First-principles data

Ag2SiTe3 (space group Imm2), uniaxially strained by -0.75% along [100]
functional: DFT (r2SCAN)
unit cell dimension a: 4.334 Å
cell length b: 13.08 Å
unit-cell edge length c: 6.434 Å
theoretical density: 5.706 g/cm³
mean nearest-neighbour distance: 2.610 Å
distance from tellurium to the closest atom in its first coordination shell: 2.496 Å

TlPd2Pt (space group P4/mmm), under biaxial strain of +1.6% in the (001) plane
functional: DFT (r2SCAN)
unit cell dimension a: 4.178 Å
unit-cell edge length c: 3.854 Å
theoretical density: 15.12 g/cm³
mean nearest-neighbour distance: 2.842 Å
distance from palladium to the closest atom in its first coordination shell: 2.842 Å
maximum first-shell bond length around palladium: 2.954 Å

Ca4H6BrCl (space group C2/m), uniaxially strained by -1.5% along [010]
functional: hybrid DFT (HSE06)
unit cell dimension a: 15.09 Å
cell length b: 3.821 Å
unit-cell edge length c: 6.778 Å
theoretical density: 2.674 g/cm³
mean nearest-neighbour distance: 2.403 Å
distance from chlorine to the closest atom in its first coordination shell: 3.030 Å

GaIn5Te8 (space group I-4), 0.5 GPa
functional: DFT (r2SCAN)
unit cell dimension a: 10.12 Å
unit-cell edge length c: 8.952 Å
theoretical density: 6.035 g/cm³
mean nearest-neighbour distance: 2.815 Å
distance from tellurium to the closest atom in its first coordination shell: 2.678 Å
maximum first-shell bond length around tellurium: 3.226 Å

Ba3SrZn3F14 (space group P31m)
functional: DFT (r2SCAN)
unit cell dimension a: 7.018 Å
unit-cell edge length c: 7.318 Å
theoretical density: 5.116 g/cm³
mean nearest-neighbour distance: 2.163 Å

AgMg3Ca4Sr4 (space group P1)
functional: DFT (r2SCAN)
unit cell dimension a: 7.027 Å
cell length b: 8.148 Å
unit-cell edge length c: 9.418 Å
theoretical density: 2.399 g/cm³
mean nearest-neighbour distance: 3.246 Å
distance from magnesium to the closest atom in its first coordination shell: 2.865 Å

FeMn2Sr3O9 (space group P3m1)
functional: DFT (PBEsol)
unit cell dimension a: 5.372 Å
unit-cell edge length c: 6.572 Å
theoretical density: 5.789 g/cm³
mean nearest-neighbour distance: 2.049 Å

Pd5PbAs (space group P4/mmm), -2.4% biaxial strain in the (001) plane
functional: DFT (r2SCAN)
unit cell dimension a: 3.945 Å
unit-cell edge length c: 7.423 Å
theoretical density: 11.70 g/cm³
mean nearest-neighbour distance: 2.577 Å
distance from arsenic to the closest atom in its first coordination shell: 2.491 Å
maximum first-shell bond length around arsenic: 2.491 Å

Cr3Si-type AlMo3, under biaxial strain of +1.5% in the (111) plane
functional: DFT (r2SCAN)
unit cell dimension a: 4.980 Å
theoretical density: 8.471 g/cm³
mean nearest-neighbour distance: 2.559 Å
distance from molybdenum to the closest atom in its first coordination shell: 2.490 Å
maximum first-shell bond length around molybdenum: 3.085 Å
relative change in the (111) interplanar spacing: -1.240 %
experimental value: unstrained AlMo3 (A15, Pm-3n): a = 4.95 Å; unstrained AlMo3 (Pm-3n): density 8.619 g/cm³ (X-ray)

ZrPb2O2Se2 (space group I4/mmm), uniaxially strained by +1% along [110]
functional: hybrid DFT (HSE06)
unit cell dimension a: 4.212 Å
unit-cell edge length c: 16.19 Å
theoretical density: 8.044 g/cm³
mean nearest-neighbour distance: 2.557 Å
distance from lead to the closest atom in its first coordination shell: 3.021 Å
maximum first-shell bond length around lead: 3.158 Å

RhTeCl (space group C2/m)
functional: HSE06+D3
unit cell dimension a: 13.11 Å
cell length b: 3.652 Å
unit-cell edge length c: 6.635 Å
theoretical density: 6.305 g/cm³
mean nearest-neighbour distance: 2.519 Å
conventional unit-cell parameter β: 118.1 deg
experimental value: b = 3.64 Å (X-ray diffraction, on the paper's own axes)

Cd3HgS4 (space group R3m)
functional: hybrid DFT (HSE06)
unit cell dimension a: 4.173 Å
unit-cell edge length c: 40.87 Å
theoretical density: 5.383 g/cm³
mean nearest-neighbour distance: 2.554 Å

Ir6Ru2Cr (space group C2/m), under biaxial strain of +0.8% in the (001) plane
functional: DFT (r2SCAN)
unit cell dimension a: 14.17 Å
cell length b: 2.729 Å
unit-cell edge length c: 6.691 Å
theoretical density: 18.62 g/cm³
mean nearest-neighbour distance: 2.632 Å
distance from ruthenium to the closest atom in its first coordination shell: 2.604 Å

Cu4AgPt3 (space group Pmm2)
functional: DFT (PBEsol)
unit cell dimension a: 2.703 Å
cell length b: 7.485 Å
unit-cell edge length c: 5.346 Å
theoretical density: 14.54 g/cm³
mean nearest-neighbour distance: 2.567 Å

Hf2VSeS5 (space group Cm), 2 GPa
functional: rVV10
unit cell dimension a: 6.162 Å
cell length b: 10.64 Å
unit-cell edge length c: 5.685 Å
theoretical density: 5.769 g/cm³
mean nearest-neighbour distance: 2.461 Å
distance from vanadium to the closest atom in its first coordination shell: 2.416 Å

Br (space group I4/mmm)
functional: r²SCAN+rVV10
unit cell dimension a: 2.839 Å
unit-cell edge length c: 6.944 Å
theoretical density: 4.741 g/cm³
mean nearest-neighbour distance: 2.839 Å
experimental value: Br2 (solid, Cmce): density 4.05 g/cm³ (solid)